{"compound": "HfTiTe4", "space_group": "No. 115", "method": "PBEsol", "remark": "doubtful: it includes the strain energy of another functional's geometry", "heat of formation [eV/atom]": -0.4}
{"compound": "Ni2MnHg", "space_group": "No. 225", "method": "PET-OMat-S (machine-learned potential)", "volume [Å³ per atom]": 14}
{"compound": "monocalcium silicate", "space_group": "No. 221", "system": "at the lattice parameters of PbSiO3", "experimental value": "CaSiO3 (cubic perovskite, Pm-3m): bulk modulus = 232 GPa (extrapolated to zero pressure, with K' = 4.8, multiple-anvil P-V-T)", "method": "r²SCAN", "B0 [GPa]": 144}
{"compound": "ScSb3SeTe5", "system": "sheet", "method": "PBEsol", "remark": "doubtful", "ionisation energy [eV]": 5.2}
{"compound": "mercury gallium sulfide", "space_group": "No. 40", "method": "PBEsol", "heat of formation [eV/atom]": -0.5}
{"compound": "W2S3Se", "space_group": "No. 31", "method": "GFN1-xTB (tight binding)", "remark": "doubtful: it relaxed to a cell whose proportions differ from the given one's by over 8%", "energy per atom referenced to the Pmm2 atomic arrangement [meV per atom]": -0.272}
{"compound": "monoclinic lithium zirconium oxide", "system": "biaxially strained by +1% in the (001) plane, cell otherwise fixed", "method": "MACE-MPA-0 (machine-learned potential)", "E(ε) − E(0) [meV per atom]": 1.586, "average in-plane stress (σxx + σyy)/2 (tensile > 0) [GPa]": 2.380}
{"compound": "SnTiTe4", "space_group": "No. 164", "system": "pressurized to 3 GPa", "method": "LDA (VWN)", "N(E) within ~0.2 eV of EF [states/eV per atom]": 0.583}
{"compound": "Na2NiCl4", "space_group": "I41/amd", "method": "PET-OMat-S (machine-learned potential)", "volume [Å³ per atom]": 24}
{"compound": "Zn2SSe", "space_group": "P-4m2", "method": "PBEsol", "volume [Å³ per atom]": 21}
{"compound": "NbWAs2P2", "space_group": "Cm", "system": "+3% uniaxial strain along [001]", "method": "r²SCAN", "N(E) within ~0.2 eV of EF [states/eV per atom]": 0.438, "E(ε) − E(0) [meV per atom]": 8.921, "axial stress under uniaxial loading (tensile positive) [GPa]": 5.926}
{"compound": "MgTe", "space_group": "F-43m", "system": "at 3 GPa", "experimental value": "MgTe (F-43m) at ambient pressure: band gap = 3.6 eV", "method": "PBE", "calculated electronic band gap [eV]": 2.7}